With HSE, we obtain for HfSSe (No. 12) (at 3 GPa) (remark: doubtful: the step to a band edge, which was taken from another method's bands, may not hold here) a calculated lowest direct bandgap of 0.674 eV. With PBE+D3(BJ), we obtain for GaSBr (Pmmn) (-2.4% uniaxial strain along [010]) a ΔE vs. the undeformed cell of 2.551 meV/atom and a uniaxial stress (+ tensile, − compressive) of -1.467 GPa. With DFT-LDA, we obtain for Si2GeO6 (C222) (-2% biaxial strain in the (001) plane) a mean atomic volume of 14.2 Å^3/atom. With GGA-PBEsol, we obtain for CaCo2O5Sr (No. 47) (-1.6% biaxial strain in the (001) plane) a near-Fermi-level density of states (DOS, window half-width ≈ 0.2 eV) of 0.634 states/eV per atom, a DOS spin polarization near EF of -86.90 %, a maximum site-projected spin moment of 1.986 Bohr magnetons, a ΔE vs. the undeformed cell of 5.679 meV/atom and a mean in-plane stress (negative in compression) of -5.010 GPa. With PET-OMAD-S+D3(BJ) (machine-learned potential), we obtain for As4Cd2KRbY2 (No. 8) (+3% biaxial strain in the (001) plane) a ΔE vs. the undeformed cell of 10.81 meV/atom and a mean in-plane stress (negative in compression) of 2.170 GPa. With GGA-PBE, we obtain for alpha-B3BiO6 (No. 5) (remark: doubtful: it relaxed to a cell whose proportions differ from the given one's by over 8%; without LO-TO splitting) a highest-frequency Γ mode without LO–TO splitting of 1440 1/cm. As measured, it has a highest zone-centre phonon of 1484 cm⁻¹ (single crystal, 300 K, polarized infrared reflectivity). With GGA-PBEsol, we obtain for thortveitite-type Mg2As2O7 (C2/m) a mean atomic volume of 11.9 Å^3/atom. Measurements on Mg2As2O7 (C2/m) find a volume of 11.77 Å³/atom (diffraction). With GGA-PBEsol, we obtain for HfSi8Ta3 (No. 38) a calculated energy band gap of 0.00 eV. Calculations on GeIr3PtSi3 (No. 6) with MACE-MPA-0 (machine-learned potential) (remark: without LO-TO splitting) yield a highest-frequency Γ mode without LO–TO splitting of 401 1/cm. Calculations on AuGeLu (No. 186) with PW91 yield a mean atomic volume of 20.5 Å^3/atom. When it is measured, the volume is 19.68 Å³/atom (diffraction). Calculations on CNNb2 (No. 129) with r²SCAN yield a near-Fermi-level density of states (DOS, window half-width ≈ 0.2 eV) of 0.402 states/eV per atom. With GGA-PBE, we obtain for 1T-Cl2Fe (started as octahedral (1T)) a net spin moment of 1.33 μB per atom. Experimentally, Cl2Fe (R-3m) has a saturation moment per atom of 1.467 μB (single crystal, in a saturating field, 4.2 K, saturation magnetisation above the metamagnetic transition). With DFT-LDA, we obtain for Bi2Zn3 (No. 224) (remark: doubtful) a near-Fermi-level density of states (DOS, window half-width ≈ 0.2 eV) of 0.263 states/eV per atom. Calculations on La-123 (Ba2Cu3LaO7) (+1.6% biaxial strain in the (001) plane, other dimensions held) with WC (remark: doubtful) yield a near-Fermi-level density of states (DOS, window half-width ≈ 0.4 eV) of 0.391 states/eV per atom. With EAM (force field), we obtain for CoFe2Ni (No. 8) (at 10 GPa) a mean atomic volume of 10.7 Å^3/atom. With DFT-LDA, we obtain for Ga3AlN4 (P3m1) a calculated energy band gap of 2.36 eV. In the lab, Al0.25Ga0.75N (alloy) shows an optical gap of 4.2 eV (film, nanostructure, 10 K, approximate absorption edge, waveguide layer in GaN quantum dot heterostructure, photoluminescence excitation).